First-principles data

rock-salt ZrC in Fm-3m | revPBE | P-wave velocity: 8.11 km s⁻¹ | shear wave velocity: 4.94 km s⁻¹ | Θ_D: 687 K; vs measured: longitudinal speed of sound = 8.24 km/s (298 K), Debye temperature = 700 K (from elastic constants, per gram-atom basis, average or preferred value)
CoSb3 in Im-3 | PBE | P-wave velocity: 4.67 km s⁻¹ | shear wave velocity: 2.79 km s⁻¹ | Θ_D: 319 K; vs measured: longitudinal speed of sound = 4623 m/s (skutterudite, 298 K), transverse speed of sound = 2.64 km/s (skutterudite, 298 K, 99.5% dense), Debye temperature = 307 K (skutterudite, 298 K, from elastic constants, 99.5% dense)
Co2Al5 in P63/mmc | revTPSS | P-wave velocity: 7.69 km s⁻¹ | shear wave velocity: 4.55 km s⁻¹ | Θ_D: 631 K; vs measured: Debye temperature = 601 K (single crystal, calorimetric, relaxation calorimetry)
O3-LiVO2 | PBE+U | P-wave velocity: 7.24 km s⁻¹ | shear wave velocity: 4.16 km s⁻¹ | Θ_D: 642 K